tetragonal MnGaSn in No. 107, +1.5% biaxial strain in the (001) plane by HSE => atomic volume 20.5 Å^3/atom
monoclinic InSe by MACE-MPA-0+D3(BJ) (machine-learned potential) => atomic volume 26.4 Å^3/atom
cubic Zr3Sb in No. 221 by PET-OMat-S (machine-learned potential) => atomic volume 22.1 Å^3/atom
monoclinic Ga2In2As2PSb in No. 3 by HSE => atomic volume 26.4 Å^3/atom
CdZn3Se4 in P-4m2 by PBEsol+U => atomic volume 23.4 Å^3/atom
trigonal LiBiCl6 in No. 149 by vdW-DF3-opt1 => atomic volume 23.8 Å^3/atom
calcite-type InBO3 by GGA-PBEsol => atomic volume 10.5 Å^3/atom; vs lab value: volume 10.36 Å³/atom (296 K, diffraction)
VSb2 in I4/mcm by HSEsol => atomic volume 19.0 Å^3/atom; vs lab value: volume 20.18 Å³/atom (293 K, diffraction)
hexagonal YZr3 in No. 187 by HISS+SOC => atomic volume 25.8 Å^3/atom
CoPdP in P4/nmm by r²SCAN => atomic volume 12.4 Å^3/atom
orthorhombic GaAl2NAs2 in No. 44 by GGA-PBEsol => atomic volume 18.1 Å^3/atom
rhombohedral GaAl3As3Sb in No. 160 by GGA-PBEsol => atomic volume 24.3 Å^3/atom
hexagonal HfAgGa in No. 187 by LDA => atomic volume 16.9 Å^3/atom
L10 FePt by SCAN => atomic volume 13.5 Å^3/atom; vs lab value: volume 13.70 Å³/atom (diffraction)
tetragonal TiRu2P2 in No. 139 by LDA => atomic volume 13.7 Å^3/atom
tetragonal Ta2Nb2Co4SiGe3 in No. 121 by HSE => atomic volume 14.8 Å^3/atom
cubic CaTiO3 in No. 221 by rigid-ion Morse (force field) => atomic volume 11.4 Å^3/atom; vs lab value: CaTiO3 (Pnma): volume 11.18 Å³/atom (diffraction)
tetragonal HfZrZn2 in No. 99 by vdW-DF3-opt2 => atomic volume 18.0 Å^3/atom
tetragonal Li2BaTiO4 in No. 121, +0.75% uniaxial strain along [001] by r²SCAN => atomic volume 13.3 Å^3/atom
monoclinic SnSiGe5C in No. 8 by HSE => atomic volume 20.5 Å^3/atom
Li2CdGeS2Se2 in C2 by LDA => atomic volume 21.5 Å^3/atom
half-Heusler LuNiSb in F-43m by r²SCAN => atomic volume 20.1 Å^3/atom; vs lab value: volume 20.04 Å³/atom (diffraction)
orthorhombic SmNi2P2 in No. 69 by GGA-PBEsol => atomic volume 14.1 Å^3/atom
cubic CuNi3In4 in No. 229 by MACE-MPA-0 (machine-learned potential) => atomic volume 16.0 Å^3/atom